DFT results

Q: What does PBEsol give for Y7HgZr8N16 in P-1?
A: The atomic volume is 12.9 A^3/atom.

Task: estimate the r2SCAN result for Y16Zr15SnO56 in R-3m.
Answer: atomic volume 13.1 A^3/atom

Task: estimate the r2SCAN result for Tb2Cd7 in P-3m1.
Answer: atomic volume 22.7 A^3/atom

Q: What does r2SCAN give for Ba3Sc2O7 in I4/mmm?
A: The atomic volume is 15.8 A^3/atom.

Q: What does r²SCAN+U give for Y24Cu7CoO48 in P-1?
A: The atomic volume is 12.9 A^3/atom.

Task: estimate the PBEsol result for MgZr4N5 in I4/m.
Answer: atomic volume 11.5 A^3/atom

Task: estimate the optB88-vdW result for Ba2Bi in I4/mmm.
Answer: atomic volume 44.4 A^3/atom

Task: estimate the HSE06 result for BeCdSi2Sb4 in I-4.
Answer: atomic volume 27.2 A^3/atom

Task: estimate the r²SCAN+rVV10 result for ZrPtSn in F-43m.
Answer: atomic volume 21.4 A^3/atom

Task: estimate the r2SCAN result for Mn3Al2B2 in Cmmm.
Answer: atomic volume 10.9 A^3/atom

Q: What does r2SCAN give for Hg16Cd15PtO16Se16 in P1?
A: The atomic volume is 21.2 A^3/atom.

Task: estimate the r2SCAN result for La2NiGa in P21/m.
Answer: atomic volume 25.0 A^3/atom

Q: What does r²SCAN+rVV10 give for Ba3OsN3 in P63/m?
A: The atomic volume is 22.9 A^3/atom.

Q: What does HSE06 give for Sc3TaO7 in Cmcm?
A: The atomic volume is 11.4 A^3/atom.

Q: What does r2SCAN give for Heusler LuPd2In in Fm-3m?
A: The atomic volume is 18.5 A^3/atom.

Task: estimate the r2SCAN result for CaPd2Cu in I4/mmm.
Answer: atomic volume 16.7 A^3/atom

Task: estimate the r²SCAN+rVV10 result for Cu2MgSiSe2S2 in C2.
Answer: atomic volume 19.9 A^3/atom

Q: What does r2SCAN give for CrSi31O64 in C2?
A: The atomic volume is 14.4 A^3/atom.

Task: estimate the r²SCAN+rVV10 result for Mg3In2Se6 in R-3m.
Answer: atomic volume 24.5 A^3/atom

Q: What does HSE06+D3 give for Cu2SiS3 in Cmc21?
A: The atomic volume is 17.1 A^3/atom.

Q: What does r²SCANh give for BaCuS3 in P21/c?
A: The atomic volume is 24.6 A^3/atom.

In the lab, LuAlB4 (Cmmm) shows a volume of 9.88 Å³/atom (298 K, diffraction).
Q: What does r²SCAN+rVV10 give for LuAlB4 in Cmmm?
A: The atomic volume is 9.7 A^3/atom.

Task: estimate the r2SCAN result for Ba3Pt4As4 in Immm.
Answer: atomic volume 23.6 A^3/atom

Task: estimate the r²SCANh result for Be8Ge7SiAs4P12 in P1.
Answer: atomic volume 17.8 A^3/atom

Q: What does r²SCAN+rVV10 give for ErAgAs2 in P4/nmm?
A: The atomic volume is 19.7 A^3/atom.

In experiments on VO(PO4) (Pnma), the volume is 11.87 Å³/atom (diffraction).
Task: estimate the r2SCAN result for ε-VO(PO4) in Cc.
Answer: atomic volume 11.7 A^3/atom

Task: estimate the r2SCAN result for YIrSi3 in I4mm.
Answer: atomic volume 17.0 A^3/atom

Q: What does HSE06 give for Th3AsN3 in R3m?
A: The atomic volume is 19.4 A^3/atom.

Q: What does r²SCAN+rVV10 give for TiSn15Te16 in Im-3m?
A: The atomic volume is 31.3 A^3/atom.

Experimentally, Ga2Se3 (Cc) has a volume of 24.56 Å³/atom (diffraction).
Q: What does r²SCAN+rVV10 give for Ga2Se3 in R-3m?
A: The atomic volume is 21.7 A^3/atom.

Task: estimate the r²SCAN+U result for K2Ni2TeO6 in C2/m.
Answer: atomic volume 13.6 A^3/atom

Q: What does r2SCAN give for Hf2Zr2O in P4/mmm?
A: The atomic volume is 18.5 A^3/atom.